DFT results

When the (11-20) facet of Ca2IN (R-3m) (t_film = 3.8 Å) is calculated with MACE-MPA-0 (machine-learned potential), the γ_surf is 0.4 J m⁻². We ran rev-vdW-DF2 on MoO3-II and found that its a is 3.902 Å, its cell length b is 3.703 Å, its lattice parameter c is 7.264 Å, its volumetric mass density is 4.682 g/cm3, its mean distance to the closest neighbouring atom is 1.770 Å and its β (conventional cell) is 103.4 °. In experiments on it, a = 3.954, b = 3.687, c = 7.095 Å (on the paper's own axes). In experiments on MoO3 (orthorhombic, Pnma), the density is 4.69 g/cm³. We ran DFT (r2SCAN) on the (100) facet of IrRu (C2/m) (t_film = 17.5 Å) (remark: doubtful: it includes the strain energy of another functional's geometry) and found that its γ_surf is 2.6 J m⁻². When the (100) facet of Ba2F2Mn2OSe2 (I4/mmm) (t_film = 4.2 Å) is calculated with AM05, the IP is 3.8 eV.